First-principles data

r2SCAN predicts that Pb4Cd2Se5Te (P-3m1) has a volume of 28.0 Å³/atom. rVV10 gives In4Se5S (Cm) (+2.4% uniaxial strain along [010], other dimensions held) a computed smallest direct gap of 0.295 eV. SOGGA gives RhCu3Al4 (P4/mmm) an energy of formation of -0.42 eV/atom. In experiments on LiNbO2 (P63/mmc), the volume is 9.66 Å³/atom (diffraction). PBEsol predicts that lithium niobite (LiNbO₂) has a volume of 9.4 Å³/atom. r2SCAN-L predicts that the Pd-In-Ti compound Pd₂InTi (P4/mmm) has a density of states within about 0.2 eV of the Fermi level of 0.590 states/eV per atom and a mean Fermi velocity of 3.381 10⁵ m/s. HSE06 predicts that tetragonal platinum(II) sulfide (under biaxial strain of -2.4% in the (110) plane) has a lowest optical phonon at the zone centre (negative if imaginary) of 112.2 cm⁻¹. HSE12 gives lanthanum platinum germanide (LaPt₂Ge₂) (I4/mmm) (remark: without LO-TO splitting) a top optical phonon of 227 cm-1. PBEsol predicts that the Ta-Cu compound TaCu₃ (Pm-3m) (with the lattice vectors of TaCo₃) has a lowest optical phonon at the zone centre (negative if imaginary) of 141.7 cm⁻¹.